Calculated properties

rev-vdW-DF2 gives tungsten triselenide (P-421m, #113) a density of states within about 0.4 eV of the Fermi energy of 0.628 states/eV per atom and a total energy with respect to the P4/mbm structure of 181.8 meV atom⁻¹.
r²SCAN gives MgCoNi3O8 (R-3m) (-3% biaxial strain in the (11-20) plane) a density of states within about 0.4 eV of the Fermi energy of 0.602 states/eV per atom, an E_strain of 14.33 meV atom⁻¹ and a mean in-plane stress σ∥ (positive = tensile) of -8.030 GPa.
In experiments on MnN (theta-MnN, tetragonally distorted NaCl type, I4/mmm), the ordered moment is 3.3 μB (for Mn, 300 K, neutron powder diffraction). r²SCAN gives manganese mononitride (I4/mmm, #139) a density of states within about 0.4 eV of the Fermi energy of 0.299 states/eV per atom, a Voigt–Reuss–Hill shear modulus of 129.5 GPa, an E_Hill of 319.5 GPa, a max. atomic spin moment ms of 3.611 μB, a Poisson's ratio (Voigt–Reuss–Hill average) of 0.234 and a polycrystalline longitudinal sound velocity of 7.745 km/s.
r²SCAN+D3(BJ)-ATM predicts that ZrTa3Pt2Ge4 (P1, #1) has a density of states within about 0.4 eV of the Fermi energy of 0.349 states/eV per atom.
GGA-PBEsol gives Fe2NiIrGe8 (Immm) a density of states within about 0.4 eV of the Fermi energy of 0.381 states/eV per atom, a spin polarisation of the electronic states near the Fermi level of 18.16 % and a max. atomic spin moment ms of 0.715 μB.
r²SCAN predicts that Lu3Sb2Te (P63/mmc) has a density of states within about 0.4 eV of the Fermi energy of 0.306 states/eV per atom.
optPBE-vdW gives Co2PdPtFe8 (C2/m, #12) a density of states within about 0.4 eV of the Fermi energy of 1.033 states/eV per atom, a spin polarisation of the electronic states near the Fermi level of -38.86 % and a max. atomic spin moment ms of 2.575 μB.
HSE predicts that BiAsTe (Pnma, #62) (on the lattice of BiAsSe) has a density of states within about 0.4 eV of the Fermi energy of 0.087 states/eV per atom.